DFT results

1. copper gallium telluride (P-4m2): DFT-HSE06 theoretical direct band gap 0.724 eV; vs experiment: CuGaTe2 (I-42d): band gap 1.2 eV
2. BaNiPF (P4/nmm), under biaxial strain of -0.8% in the (001) plane: DFT-r2SCAN mean atomic volume 18.6 A^3/atom
3. SrPbCdO2Cl2 (Cm): DFT-HSE06 theoretical E_g 3.99 eV
4. Zn3Te2Cl2 (I213): PET-MAD-S 1.6 (machine-learned potential) mean atomic volume 26.4 A^3/atom
5. Li3VTe4 (P-43m): LAK hole effective mass m_h* harmonically averaged over directions 1.139 m0
6. RbLi2BiBr3Cl3 (P1): DFT-r2SCAN low-frequency dielectric constant 9.6
7. alpha-Al4SiC4, under uniaxial strain of +2.25% in the [11-20] direction, other dimensions fixed: DFT-r2SCAN (remark: without LO-TO splitting) maximum zone-center phonon frequency (no LO-TO splitting) 911 cm-1
8. aluminium niobate (P21212): DFT-PBEsol electron band mass 1.23 m0
9. Y2AsSe (Pmmn): DFT-HSE06 DOS within ~0.2 eV of E_F 0.223 states/eV per atom
10. ReIr3 (P63/mmc): PET-OMat-S (machine-learned potential) lowest ω_opt(Γ) (< 0 if imaginary) 75.29 cm-1
11. ZrVBi (I4/mmm), at the lattice parameters of ZrVSb: MGGAC DOS within ~0.2 eV of E_F 0.550 states/eV per atom
12. ZnCd2C3N6 (C2/m), under biaxial strain of +1% in the (010) plane: r2SCAN+D3(BJ)-ATM (remark: without LO-TO splitting) maximum zone-center phonon frequency (no LO-TO splitting) 2045 cm-1
13. FeCo3Pd2 (P2/m): DFT-r2SCAN theoretical E_g 0.00 eV
14. Ta2VFe2Co (C2/m): DFT-r2SCAN (remark: doubtful) mean atomic volume 13.6 A^3/atom
15. Ca2Zn3Se4Te (R3m): HLE17 hole effective mass m_h* harmonically averaged over directions 1.021 m0
16. stannite copper cadmium germanium selenide, (001) biaxial strain, ε_∥ = -3.6%, ε_⊥ = 0: DFT-r2SCAN average nearest-neighbor distance 2.379 Å, minimum first-shell coordination distance d_min of Se 2.347 Å, maximum distance from Se to its first-shell neighbors 2.590 Å
17. Sn2Zn2Se3Te (Cm): DFT-r2SCAN mean distance between the tin site and the 4 closest atoms 3.027 Å
18. Hf2SnNbO8 (Cmm2): DFT-r2SCAN mean atomic volume 12.4 A^3/atom
19. AgLaTe2 (R-3m): optB88-vdW K_0 50 GPa
20. V2GaC (P63/mmc), +3% biaxial strain in the (0001) plane: optB86b-vdW DOS within ~0.2 eV of E_F 0.605 states/eV per atom, elastic strain energy 20.23 meV per atom, average in-plane stress (tensile positive) 8.747 GPa
21. γ-tellurium dioxide (P212121), under +4.5% shear between [010] and [001]: N12 (remark: without LO-TO splitting) maximum zone-center phonon frequency (no LO-TO splitting) 805 cm-1; vs experiment: unstrained TeO2 (P43212): highest zone-centre phonon 786 cm⁻¹ (single crystal, 85 K, Raman scattering)
22. CsAgO2 (C2/c): DFT-PBEsol lowest ω_opt(Γ) (< 0 if imaginary) 49.31 cm-1, one-third of the trace of the high-frequency dielectric tensor 3.867, polarization-averaged long-wavelength refractive index 1.966
23. K4InI3Br2 (C2/m), uniaxially strained by +1% along [010]: DFT-PBEsol (remark: without LO-TO splitting) maximum zone-center phonon frequency (no LO-TO splitting) 124 cm-1
24. Sc2GeTe (P63/mmc), uniaxially strained by +2.4% along [11-20]: DFT-PBEsol DOS within ~0.2 eV of E_F 0.225 states/eV per atom, elastic strain energy 3.512 meV per atom, uniaxial tensile stress (negative in compression) 2.101 GPa